1. C7H6N2O3 in P21/c: r2SCAN+rVV10 mean Bader atomic volume of carbon 9.8 Å3, mean Bader atomic volume of hydrogen 5.3 Å3, mean Bader atomic volume of oxygen 16.6 Å3, mean Bader atomic volume of nitrogen 10.6 Å3
2. CaZnSi2 in No. 63: DFT (r2SCAN) Zn 3d electron count per atom (filled states) 9.9, band center ε_3d − E_F of occupied Zn states -8.30 eV, Si 3p electron count per atom (filled states) 3.5, band center ε_3p − E_F of occupied Si states -3.65 eV
3. Cr5Rh6Ge in Immm: DFT (r2SCAN) Ge 4p electron count per atom (filled states) 2.8, band center ε_4p − E_F of occupied Ge states -4.47 eV
4. Ta2CoRh in P4/mmm: DFT (r2SCAN) formation enthalpy -0.30 eV atom⁻¹
5. ZnIrF6 in R-3: DFT (r2SCAN) effective hole mass parallel to the ab plane 8.2 m_0, c-axis hole effective mass 16 m_0
6. BaMnTeO6 in No. 149: r2SCAN+U magnetic moment 0.00 μB/atom
7. La2CuFeO6 in No. 148: r2SCAN+U mean Bader effective charge Q_B of La 2.16 e, mean Bader effective charge Q_B of Cu 1.36 e, mean Bader effective charge Q_B of Fe 1.90 e, mean Bader effective charge Q_B of O -1.26 e
8. SrRhO3 in No. 63: DFT (r2SCAN) PDOS(E_F) of strontium 4d orbitals per eV per atom of Sr 0.016, PDOS(E_F) of rhodium 4d orbitals per eV per atom of Rh 0.71, PDOS(E_F) of oxygen 2p orbitals per eV per atom of O 0.20
9. Al2SnO4F2 in No. 62: DFT (r2SCAN) mean Bader effective charge Q_B of Al 2.61 e, mean Bader effective charge Q_B of Sn 2.53 e, mean Bader effective charge Q_B of O -1.48 e, mean Bader effective charge Q_B of F -0.91 e
10. SrScPt2 in R-3m: DFT (r2SCAN) CIELAB lightness 77, a* value -3, color parameter b* 2, CIELAB chroma C* 4
11. YIrIn4 in No. 51: DFT (r2SCAN) absorptive part ε_2 of the interband dielectric function averaged from 800 to 2500 nm 35
12. SiTeSe in No. 12: r2SCAN+rVV10 PDOS(E_F) of silicon 3p orbitals per eV per atom of Si 0.024, PDOS(E_F) of tellurium 5s orbitals per eV per atom of Te 0.007, PDOS(E_F) of tellurium 5p orbitals per eV per atom of Te 0.93, PDOS(E_F) of selenium 4p orbitals per eV per atom of Se 0.045
13. Sc8Si3AsTe4 in R-3m: DFT (r2SCAN) interband ε_2 at 3 eV 11, interband ε_2 at 5 eV 7.9
14. Hf3Pd2Si4 in No. 12: DFT (r2SCAN) density of states at the Fermi energy 0.35 per eV per atom
15. Sc2CrAuC in No. 123: DFT (r2SCAN) R at λ = 450 nm 39 %, R at λ = 550 nm 42 %, R at λ = 633 nm 45 %, R at λ = 650 nm 46 %
16. Pt4AlSi in P4/mmm: DFT (r2SCAN) G-modulus 76.6 GPa, E-modulus 205 GPa, ν 0.34, ρ 14.8 g/cc, bulk modulus −V(∂P/∂V) 212 GPa, universal anisotropy factor A_U 0.59
17. K4PaPu3Te8 in No. 166: r2SCAN+rVV10 mean Bader atomic volume of potassium 22.4 Å3, mean Bader atomic volume of protactinium 23.8 Å3, mean Bader atomic volume of plutonium 24.1 Å3, mean Bader atomic volume of tellurium 50.2 Å3
18. Po3Br in No. 2: r2SCAN+rVV10 average volume per atom 36.5 Å3/atom
19. HfPdSi in No. 11: DFT (r2SCAN) average volume per atom 16.0 Å3/atom [experimental value: HfPdSi (Pnma): volume = 16.05 Å³/atom (diffraction)]
20. FeAl6Ge2 in No. 189: DFT (r2SCAN) (ρλ)_max (worst transport axis) 39.1 ×10⁻¹⁶ Ω m²
21. CuMnHfS4 in No. 74: DFT (r2SCAN) maximum spin moment within an atomic sphere 3.76 μB, average spin splitting in the highest 1 eV of occupied states 0.054 eV, average spin splitting in the lowest 1 eV of unoccupied states 0.081 eV, max. current spin polarization P_max 23 %, total energy of the lowest non-AM ordering minus that of the lowest AM ordering 1.8 meV per magnetic atom
22. PdAsSe4 in No. 10: r2SCAN+rVV10 average volume per atom 22.0 Å3/atom
23. LaY2Ni in No. 123: DFT (r2SCAN) mean Bader atomic volume of lanthanum 39.1 Å3, mean Bader atomic volume of yttrium 21.1 Å3, mean Bader atomic volume of nickel 27.6 Å3
24. K3CrH7 in Fmm2: DFT (r2SCAN) effective mass of electrons along the crystallographic c axis 1.1 m_0, electron effective mass along b 1.2 m_0, effective mass of electrons along the crystallographic a axis 4.6 m_0
25. NiCuZn in No. 15: DFT (r2SCAN) hyperbolic window width 0.00 eV, absorptive part ε_2 of the interband dielectric function averaged from 800 to 2500 nm 25
26. Pd7GeSb2 in No. 139: DFT (r2SCAN) Sb 5s electron count per atom (filled states) 1.6, band center ε_5s − E_F of occupied Sb states -10.31 eV, Sb 5p electron count per atom (filled states) 3.3, band center ε_5p − E_F of occupied Sb states -4.19 eV
27. Zr2Ag2GeSiAs2 in P-4m2: DFT (r2SCAN) calculated VBM–CBM gap 0.00 eV
28. Y8PtS3 in No. 186: r2SCAN+rVV10 electric field gradient V_zz at S -1.71 ×10²¹ V/m², η_Q(S) 0.98, modulus of the sulfur nuclear quadrupole coupling e²Qq/h 2.87 MHz, position of the highest-frequency peak in the sulfur NQR spectrum 1.65 MHz
29. C12H12O4 in P21: r2SCAN+rVV10 shifted to the HSE06 gap calculated absorption edge offset above E_g 0.00 eV, photon energy hν at the 10 per micron onset of direct absorption 2.98 eV, α_direct at λ = 589 nm 0.00 per μm, limiting efficiency of a 0.5-micrometre-thick solar cell based on the direct absorption spectrum 6.9 %
30. TiVAu in No. 129: DFT (r2SCAN) G-modulus 52.2 GPa, E-modulus 138 GPa, ν 0.33, ρ 10.1 g/cc, bulk modulus −V(∂P/∂V) 129 GPa, universal anisotropy factor A_U 0.78
31. Ti4Rh3Pd2 in No. 12: DFT (r2SCAN) mean Bader effective charge Q_B of Ti 1.43 e, mean Bader effective charge Q_B of Rh -1.23 e, mean Bader effective charge Q_B of Pd -1.02 e
32. TlCeIn2Cl6 in No. 146: r2SCAN+U width of the fully spin-polarized energy window below the VBM 0.72 eV, fully spin-polarised energy range at the bottom of the conduction band 0.78 eV